Simulation summary

formula & symmetry & system & theory & calculated E_g [eV] & measured \\
\hline
Fr8Te3 & Pm-3m & start: HSE06 & GW (G₀W₀@HSE06) & 0.35 & - \\
MgIn2Ga & Cmcm & - & r2SCAN & 0.00 & - \\
WAsO4 & C2/m & - & r2SCAN+rVV10 & 0.84 & - \\
PdS2O7 & Cmcm & - & HSE06 & 2.55 & - \\
Ni3TeO6 & Pnnm & - & r2SCAN+U & 1.69 & Ni3TeO6 (R3): optical gap = 2.6 eV (roughly, the onset of strong interband transitions, at 4.2 and 300 K, from optical transmittance, on a single crystal) \\
Ge3Se4 & R-3m & no spin & r2SCAN+rVV10 & 0.00 & - \\
Sr4Fe6O12Te & I-43m & - & HSE06 & 3.43 & - \\
AcBN2 & P-1 & - & HSE06 & 3.14 & - \\
Li3CaCuTe3 & R3m & - & HSE06 & 2.44 & - \\
Ca3RuInP4 & Cmc2_1 & - & r2SCAN & 0.00 & - \\
LiBe2AlO4 & R-3m & - & HSE06 & 9.02 & - \\
Co6IrPd & Fm-3m & - & r2SCAN & 0.00 & - \\